DFT results

According to PBEsol, a (10-10)-oriented C14 TiZn2 surface (4.3 Å film) has a surface energy of 1.76 J/m².
At the PBEsol level, a neutral Ni vacancy in Ni2CuSb (space group Fm-3m) (32-atom cell, from the pure elements) shows a formation energy E_f of 0.08 eV.
At the BEEF-vdW level, a (100)-oriented NiZn13 surface (space group No. 12) (10.4 Å film) (remark: doubtful: it includes the strain energy of another functional's geometry) shows a surface energy of 0.72 J/m².
At the HSE03 level, the (100) surface of Ti2RuNiGe2 (space group Pmn21) (7.6 Å film) shows an E_vac − E_F of 4.49 eV.
At the r2SCAN level, Sn at the In position (Sn_In) in Mg2La3In (space group No. 12) (1 in 4) shows a lattice constant a of 5.568 angstrom, a cell length b of 16.80 angstrom, a c of 4.020 angstrom, an average distance from the dopant site to its 8 nearest neighbors of 3.390 angstrom and a relative change in mean atomic volume of -0.057 %.
At the HSE06 level, a thin (010)-oriented layer of Al2Si2O7 (about 12 Å thick (on the ordered crystal's own axes), with Ga for the outermost Al) shows a theoretical band gap of 5.80 eV.
According to r²SCAN+rVV10, Cu at the Ni position (Cu_Ni) in NiRhF6 (space group No. 148) (1 in 4) has a substitutional energy of 1.27 eV.
At the HSE06 level, a (10-10)-oriented Ca3PdIn3Sn2 surface (space group No. 189) (19.6 Å film) shows an E_vac − E_F of 3.50 eV.
According to HSEsol, Ti2NbRu6Al3 (space group P-3m1) has a DOS near E_F (about ±0.4 eV) of 0.541 states/eV per atom.
According to HSE06, a (100)-oriented Sr3BiS4 surface (space group No. 139) (12.0 Å film) has a DOS near E_F (about ±0.2 eV) of 0.220 states/eV per atom.
According to r2SCAN, a (100)-oriented Ti2NbZn surface (space group No. 139) (7.9 Å film) has a surface energy of 2.01 J/m².
At the PBEsol level, MnCo2Ge (space group Cmmm) shows a magnetic moment of 1.25 μB/atom. In experiments on MnCo2Ge (Fm-3m), the saturation moment per atom is 1.245 μB (5 K, SQUID magnetometry).
According to LDA, a neutral S interstitial in ZrSnS2Se2 (space group Cm) (24-atom cell, from the pure elements) has a formation energy E_f of -0.16 eV.
According to r2SCAN, Li2Sc2TiRu3O12 (space group P1) has an E_f of -2.33 eV per atom.
At the r2SCAN level, NiAgZn4 (space group No. 12) shows a DOS near E_F (about ±0.2 eV) of 0.291 states/eV per atom.
At the r2SCAN level, a neutral Hg vacancy in EuHg (space group Pm-3m) (32-atom cell) shows a near-E_F spin polarization of 70.89 %, a total spin magnetic moment of the cell of 115 μB and a largest on-site spin moment of 6.978 μB.